When CuInS2 (I-42d) is measured, the band gap is 1.5 eV (optical absorption and thermoreflectance). roquesite (CuInS₂) was studied in DFT-r2SCAN, where its calculated direct band gap equals 0.369 eV.